Sn$_{2}$O (P$\bar{3}$m1) | LAK (remark: doubtful: it relaxed to a cell whose proportions differ from the given one's by over 8%) | volume: 22.2 Å³ per atom
NbSiSe (P4/nmm) | optB88-vdW | volume: 19.1 Å³ per atom
Re (rhenium) (Pm$\bar{3}$n) | AM05 | volume: 14.7 Å³ per atom [lab value: Re (P63/mmc): volume 14.71 Å³/atom (diffraction)]
CsF$_{3}$ (cesium trifluoride) (R$\bar{3}$m) | hybrid DFT (HSE06) | volume: 20.2 Å³ per atom
Hg$_{2}$Tl$_{4}$ClF$_{3}$ (C222) | PET-MAD-S 1.6 (machine-learned potential) | volume: 27.5 Å³ per atom
NbAu$_{3}$ (P6$_{3}$/mmc) | PET-OMat-S (machine-learned potential) | volume: 18.0 Å³ per atom
MgY$_{2}$Rh$_{2}$ (Immm), at 1.5 GPa | rMS-RPBEl | volume: 20.8 Å³ per atom
ScCoAl$_{5}$ (P4/mmm) | AM05 | volume: 15.8 Å³ per atom
SbB$_{4}$P$_{3}$As$_{2}$ (R3m), at 6 GPa | DFT (PBEsol) | volume: 14.0 Å³ per atom
SrPdMg (P-6m2) | SevenNet-l3i5 (machine-learned potential) | volume: 27.4 Å³ per atom
HfCu$_{4}$Zn (F$\bar{4}$3m) | hybrid DFT (HSE06) | volume: 13.8 Å³ per atom
Hg8S6TeSe (Pm) | DFT (PBEsol) | volume: 26.8 Å³ per atom
NaSnH (P2$_{1}$/m) | DFT (r2SCAN) | volume: 21.6 Å³ per atom
CsRb$_{2}$TcO$_{4}$ (I$\bar{4}$) | HISS | volume: 22.7 Å³ per atom
AsSeCl (C2/m) | PET-OMat-S+D3(BJ) (machine-learned potential) | volume: 24.3 Å³ per atom
ReFePt (P3m1) | DFT (r2SCAN) (remark: not the ground state; doubtful) | volume: 14.1 Å³ per atom